Crystal & Symmetry & Case & Method & Remark & Result & observed \\
\hline
Co3 La2 Ru1 & #12 & j: 0.2, double counting: fixed, bands: r2scan, kelvin: 600 & r2SCAN+DMFT at 600 K with J = 0.2 eV and a fixed double counting, paramagnetic & - & calculated paramagnetic-phase band gap from dynamical mean-field theory 0.0 eV; m*/m$_{band}$ (DMFT) 1.50; linear specific-heat coefficient γ (DMFT, per f.u.) 31.0 mJ/(mol K²); largest PM-state long-lived site magnetic moment along one axis calculated with DMFT 0.30 Bohr magnetons; largest instantaneous local magnetic moment along one axis from DMFT 1.42 Bohr magnetons & - \\
Co5 La4 Ru1 & #12 & temperature: 1200 & PET-OMat & - & difference between the highest and lowest coefficients of linear thermal expansion along the lattice axes over 300–1200 K, from molecular dynamics with a universal machine-learning interatomic potential 26.3 ×10⁻⁶ K⁻¹ & - \\
pentahydrite (MgSO$_{4}$·5H$_{2}$O) & - & - & r2SCAN+rVV10 & - & mean atomic volume 8.3 Å³ per atom & - \\
Be3 Cu8 O16 Zn1 & #115 & - & r²SCAN & the magnetic order is undecided & magnetic moment 0.57 Bohr magnetons per atom & - \\
Co1 Pd7 Sb8 Y8 & #216 & - & r2SCAN+rVV10 & - & formation energy from the elements -1.16 eV/atom & - \\
Ba2Bi2OSe4 & C2/m & - & r²SCAN & - & mean atomic volume 30.1 Å³ per atom & - \\
B8 Mo1 Ti2 V1 & #160 & - & r²SCAN & - & mean atomic volume 8.6 Å³ per atom & - \\
La5Ni2 & C2/c & (201) surface, no spin & r²SCAN & perhaps lowered by a distortion & surface formation energy 0.83 J m⁻² & - \\
CePtAl & Imm2 & (130) surface & r²SCAN & - & surface formation energy 1.18 J m⁻² & - \\
ZnGa$_{2}$S$_{4}$ (zinc thiogallate) & #111 & (001) slab & PBEsol & - & VBM depth below vacuum 5.20 eV & - \\
BeP2 & I41/amd & - & r²SCAN & - & mean atomic volume 15.7 Å³ per atom & - \\
NiIn2Sb3 & P3 & - & r2SCAN+rVV10 & - & mean atomic volume 28.4 Å³ per atom & - \\
LiF (lithium fluoride) & #194 & - & r²SCAN & - & formation energy from the elements -3.13 eV/atom & LiF (Fm-3m): formation enthalpy = -611.7 kJ/mol (298 K) \\
Mg1 Se2 V1 & #51 & - & r2SCAN+rVV10 & - & bulk modulus B$_{0}$ 77 GPa & - \\
Ni2 Pd3 & #129 & (001) slab & r²SCAN & - & work function φ 4.87 eV & - \\
Pt3CTe & P2/m & - & r2SCAN+rVV10 & - & density 13.28 g/cm³; energy above the convex hull of competing phases 82 meV per atom; cohesive energy of the solid 5.78 eV/atom; DOS at the Fermi level 0.88 per eV per atom & - \\
N5 Nb1 Ni1 Ti2 & #8 & - & HSE06 & - & calculated minimum direct band gap 1.93 eV; density 5.41 g/cm³ & - \\
Sc3O4 & C2/c & - & r²SCAN & - & calculated band gap 1.07 eV & - \\
Hf3 In1 N5 & #11 & - & r²SCAN & - & mean atomic volume 13.0 Å³ per atom & - \\
CaSiN$_{2}$ (calcium silicon nitride) & #64 & - & AFQMC on cohesion (with the RPA's size correction) & - & auxiliary-field QMC cohesive energy E$_{coh}$ 5.41 eV/atom; correlation fraction of the cohesive energy (E$_{coh}$^corr/E$_{coh}$) 39 % & - \\
Hg1 S4 Zn3 & #31 & - & r²SCAN & - & elastic shear modulus 29 GPa; Young's modulus 76 GPa & - \\
Ag11 Al1 F39 Fe3 Mg11 O3 & #146 & - & r2SCAN, by a search for non-collinear orders & - & net moment μ$_{net}$ with unconstrained spin directions 0.00 μB per formula unit & - \\
CrPS4 & C2/m & - & HSE06 & - & calculated band gap 2.21 eV & optical gap = 1.4 eV (optical absorption edge) \\
Li4RhBeH4 & P4mm & - & HSE06 & - & calculated band gap 0.00 eV & - \\